GFN1-xTB (tight binding) predicts that Pb7SSe5Te (R3m) (-1.5% uniaxial strain along [0001]) has a volume of 26.2 Å³/atom.
HISS gives InNbHf2 (Cmcm) a volume of 20.7 Å³/atom.
r2SCAN+D3(BJ) predicts that Ge8H19AlCl2N2 (P21) has a volume of 15.4 Å³/atom.
r2SCAN+D3(BJ) gives SnS2 (R-3m) a volume of 23.0 Å³/atom.
LDA predicts that ZnHg2CdO4 (Cmmm) has a volume of 12.4 Å³/atom.
r2SCAN predicts that Fe2Mn2Sc4Si3Ge (Pm) (-1.5% biaxial strain in the (010) plane) has a volume of 16.1 Å³/atom.
PBEsol predicts that BeCd5S3Te3 (Cm) (-2.4% biaxial strain in the (001) plane) has a volume of 26.2 Å³/atom.
r2SCAN+SOC predicts that CuPtRhTi (Pmmm) (at 6 GPa) has a volume of 13.4 Å³/atom.
PET-OMat-S (machine-learned potential) gives LaRh2Ga2 (P4/nmm) a volume of 19.3 Å³/atom.
PET-MAD-S 1.6 (machine-learned potential) gives PbPt6Ta (Amm2) (-0.5% biaxial strain in the (100) plane) a volume of 16.5 Å³/atom.
PBEsol gives Pb3Mg2S3Se2 (R-3m) a volume of 23.5 Å³/atom.
PBEsol predicts that AgNi8In3 (R3m) has a volume of 13.2 Å³/atom.
LDA gives CdBeTiSe4 (I-4) a volume of 23.4 Å³/atom.
As measured, Cs2WBr6 (Fm-3m) has a volume of 34.34 Å³/atom (diffraction). r2SCAN predicts that Cs2WBr6 (cesium hexabromotungstate(IV)) (Fm-3m) has a volume of 34.7 Å³/atom.
PET-OMat-S (machine-learned potential) gives GaAlIn2P2As2 (Cmm2) a volume of 24.9 Å³/atom.
Experiment gives MgS (Fm-3m) a volume of 17.61 Å³/atom (diffraction). MACE-MPA-0 (machine-learned potential) gives MgS (magnesium sulphide) (P3m1) a volume of 23.2 Å³/atom.